Simulation summary

[r2SCAN meta-GGA] HfZrO4 (space group I-4m2): average volume per atom = 14.2 Å3/atom
[DFT (PBEsol)] ZrPtSi2 (space group No. 31), neutral platinum vacancy (VPt), supercell size: 32 atoms, reference: pure elements: formation energy = 2.25 eV
[MACE-MPA-0 (machine-learned potential)] AgCu (space group No. 12), (001) surface, film 8.6 angstroms in thickness: surface energy per unit area = 0.89 J/m^2
[DFT (PBEsol)] SrCaSi (space group No. 62), neutral silicon vacancy (VSi), 24 atoms/cell: average outward displacement of the defect's nearest neighbors = 0.057 Å, largest host-atom relaxation distance = 0.165 Å
[DFT (PBEsol)] ordered In0.5Al0.5N (space group No. 156), tin-on-indium substitution (SnIn) (site 3 of 3), 1 in every 9 substituted: ΔE_sub = 0.84 eV
[DFT (PBE)] RbAuS, (100) thin film, ~10 Å thick, outermost Au replaced by Tl: VBM depth below vacuum = 4.54 eV
[DFT-LDA] InGa5Se4S2 (space group Cm), sheet, 1 layer: calculated minimum direct energy gap = 2.103 eV
[r2SCAN meta-GGA] ordered Ga0.2Al0.8P (space group No. 82) (remark: doubtful): CBM effective mass = 0.34 mₑ
[r²SCAN+D3(BJ)] alpha-PtO2 (space group P-3m1), sheet, 2 layers: VBM depth below vacuum = 7.27 eV
[WC] L21 VCo2Al, (110) surface, film 4.0 angstroms in thickness (remark: doubtful: it includes the strain energy of another functional's geometry): surface energy per unit area = 2.50 J/m^2
[r2SCAN meta-GGA] B20 NiSi, (001) surface, film 6.7 angstroms in thickness (remark: doubtful: it includes the strain energy of another functional's geometry): surface energy per unit area = 0.97 J/m^2
[PBE+D3(BJ)] ordered In0.5Ga0.5S (space group No. 160), cadmium-on-indium substitution (CdIn), 1 in every 7 substituted: ΔE_sub = 1.00 eV
[DFT-LDA] InGa2Al3Te6, neutral tellurium vacancy (VTe) (next to 3 Al) in a sheet, 36 atoms/cell: calculated maximum gap around the Fermi energy = 0.598 eV, calculated gap between the highest occupied and lowest unoccupied levels = 0.598 eV
[DFT (PBEsol)] ordered AlP0.25As0.75 (space group No. 38): cell length a = 3.979 Å, b = 7.959 Å, unit-cell parameter c = 11.26 Å, mass density = 3.388 g/cm^3, mean nearest-neighbour distance = 2.417 Å, average distance between Al and its 4 nearest neighbours = 2.437 Å
[DFT-LDA] VSiC2 (space group No. 156) (remark: doubtful: the average over energy may be far from the value at the Fermi level itself, and can even change the other way): D(E) averaged from about 0.4 eV below to about 0.4 eV above E_F = 0.461 states/eV per atom
[SevenNet-0 (machine-learned potential)] CoFe (space group No. 65) (remark: doubtful: it relaxed to a cell whose proportions differ from the given one's by over 8%): average volume per atom = 11.3 Å3/atom [measured: CoFe (Pm-3m): volume = 11.66 Å³/atom (diffraction)]